Calculated properties

When TaSiAs [P4/nmm] is calculated with PBEsol + spin-orbit coupling, the electron-phonon resistivity at 300 K is 54.0 uOhm cm. Experiment gives TaSiAs (P4/nmm) a resistivity of 154 μΩ cm (nanostructure, 255 nm, 300 K, four-terminal resistance).
When CrSnSbO$_{6}$ [P4$_{2}$nm] is calculated with r2SCAN+U, the Cr–O nearest-neighbor distance is 1.99 angstrom, the Sb–O nearest-neighbor distance is 1.99 angstrom and the Sn–O nearest-neighbor distance is 2.05 angstrom.
When Ba$_{2}$ZnS$_{3}$ [Pnma] (at 600 K) is calculated with r2SCAN+rVV10, the phonon frequency below which 50% of the heat is carried for a grain size of 100 nm is 43 1/cm and the phonon frequency below which 90% of the heat is carried for a grain size of 100 nm is 101 1/cm.
We ran DFT (r2SCAN) on cesium chlorate (CsClO$_{3}$) [R3m] and found that its root-mean-square displacement of Cs along one axis at 0 K is 0.050 angstrom, its root-mean-square displacement of Cl along one axis at 0 K is 0.056 angstrom and its root-mean-square displacement of O along one axis at 0 K is 0.080 angstrom.